DFT results

Q: What does DFT-LDA give for NaBiTe$_{2}$ (space group R3m, No. 160)?
A: The mean atomic volume is 32.1 Å³/atom.

Q: What does DFT (PBEsol) give for VSn (space group Cmmm)?
A: The density of states N(E) averaged over approximately E$_{F}$ ± 0.4 eV is 0.771 states/eV per atom.

Task: estimate the hybrid DFT (HSE06) result for SrMg$_{2}$ZnGa (space group I4mm, No. 107).
Answer: density of states N(E) averaged over approximately E$_{F}$ ± 0.2 eV 0.525 states/eV per atom

Task: estimate the hybrid DFT (HSE06) result for SrCu2 (space group Fd-3m).
Answer: density of states N(E) averaged over approximately E$_{F}$ ± 0.2 eV 0.378 states/eV per atom

Task: estimate the DFT (r2SCAN) result for ZrSc$_{7}$Sn$_{4}$ (space group I$\bar{4}$2m, No. 121) (remark: without LO-TO splitting).
Answer: highest phonon wavenumber at q = 0 (without LO–TO splitting) 268 1/cm

Task: estimate the hybrid DFT (HSE06) result for α-WSnO$_{4}$ (under biaxial strain of +0.75% in the (100) plane).
Answer: strain energy per atom 0.851 meV per atom and average of the two in-plane principal stresses (tension taken as positive) 1.338 GPa

Q: What does PET-OMAD-S (machine-learned potential) give for LaScSb (space group I4/mmm, No. 139)?
A: The mean atomic volume is 27.8 Å³/atom.

Task: estimate the DFT (PBEsol) result for Mg$_{2}$SiO$_{4}$ (space group P$\bar{3}$m1, No. 164) (+3.6% strain along the [11$\bar{2}$0] axis, no transverse cell relaxation).
Answer: wavenumber of the lowest-lying optical phonon at the Brillouin zone centre (negative if imaginary) 145.1 1/cm, average high-frequency dielectric constant 2.889 and isotropically averaged refractive index n(λ → ∞) 1.700
When unstrained Mg2SiO4 (olivine) is measured, the refractive index is 1.65 (at 589 nm, mean index).

Q: What does DFT (r2SCAN) give for YCuMo$_{2}$O$_{8}$ (space group P$\bar{1}$, No. 2)?
A: The electron band mass is 1.40 m_0.

Q: What does DFT (r2SCAN) give for ScAl$_{2}$N$_{3}$ (space group Imm2, No. 44)?
A: The formation energy from the elements is -1.62 eV per atom.

Task: estimate the DFT (r2SCAN) result for LaCo$_{2}$B$_{2}$ (space group I4/mmm, No. 139) (-3% biaxial strain parallel to (001), zero out-of-plane strain).
Answer: ρλ figure of merit for c-axis transport 10.85 10⁻¹⁶ Ω m², strain energy per atom 31.22 meV per atom and average of the two in-plane principal stresses (tension taken as positive) -13.26 GPa

Q: What does rigid-ion Morse (force field) give for α-PbO2-type SnO2 (space group Pbcn) (+0.8% biaxial strain in the (001) plane)?
A: The mean atomic volume is 12.0 Å³/atom.
As measured, unstrained SnO2 (P42/mnm) has a volume of 11.91 Å³/atom (diffraction).

Task: estimate the HSEsol result for beta-MoB (under biaxial strain of +2.4% in the (100) plane).
Answer: wavenumber of the lowest-lying optical phonon at the Brillouin zone centre (negative if imaginary) 192.1 1/cm

Task: estimate the r2SCAN+D3(BJ) result for Ag$_{2}$BiGaS$_{4}$ (space group I$\bar{4}$, No. 82) (at the lattice parameters of Ag$_{2}$BiGaSe$_{4}$).
Answer: calculated band-gap energy 1.72 eV

Q: What does r2SCAN+rVV10 give for rhombohedral WS$_{2}$?
A: The mean atomic volume is 18.1 Å³/atom.
As measured, it has a volume of 17.74 Å³/atom (diffraction).

Q: What does hybrid DFT (HSE06) give for Al$_{5}$AsSb$_{4}$ (space group R3m, No. 160) (pressure: 3 GPa)?
A: The relative change in volume ΔV/V$_{0}$ is -4.519 %.

Q: What does DFT (PBEsol) give for Ga$_{3}$AlSb$_{4}$ (space group P3m1, No. 156)?
A: The mean atomic volume is 28.7 Å³/atom.

Q: What does hybrid DFT (HSE06) give for VGe$_{2}$ (space group P6$_{2}$22, No. 180)?
A: The calculated band-gap energy is 0.00 eV.

Q: What does SevenNet-l3i5 (machine-learned potential) give for YLuZnIn (space group I4/mmm, No. 139) (remark: doubtful: it relaxed to a cell whose proportions differ from the given one's by over 8%)?
A: The Hill shear modulus is 15.42 GPa, the Young's modulus (Voigt–Reuss–Hill average) is 42.62 GPa, the highest Γ-point phonon frequency of the simulation cell is 135.7 1/cm, the alloy formation enthalpy from the P4/mmm parent compounds Y$_{2}$ZnIn and Lu$_{2}$ZnIn is 1.667 meV per atom, the Poisson's ratio (Hill) is 0.382 and the polycrystalline longitudinal sound velocity is 3.257 km s⁻¹.

Task: estimate the DFT (r2SCAN) result for SrCdO2 (space group Pnma, orthorhombic).
Answer: calculated E$_{g}$^dir 1.273 eV

Q: What does hybrid DFT (HSE06) give for cubic GeSe?
A: The formation energy from the elements is -0.15 eV per atom.
Measurements on GeSe (Pnma) find a formation enthalpy of -50.3 kJ/mol (298.15 K, fluorine combustion calorimetry).

Task: estimate the PET-MAD-S 1.6 (machine-learned potential) result for Al$_{3}$InSe$_{4}$ (space group Pm$\bar{3}$m, No. 221).
Answer: wavenumber of the lowest-lying optical phonon at the Brillouin zone centre (negative if imaginary) 53.41 1/cm

Q: What does hybrid DFT (HSE06) give for NbAgCo$_{4}$ (space group F$\bar{4}$3m, No. 216) (remark: doubtful: the run may have ended in a false, metastable or unconverged electronic or spin state)?
A: The wavenumber of the lowest-lying optical phonon at the Brillouin zone centre (negative if imaginary) is -233.5 1/cm.

Task: estimate the hybrid DFT (HSE06) result for WAgGa2 (space group P4/mmm) (remark: doubtful).
Answer: mean carrier speed at the Fermi energy 7.472 10⁵ m/s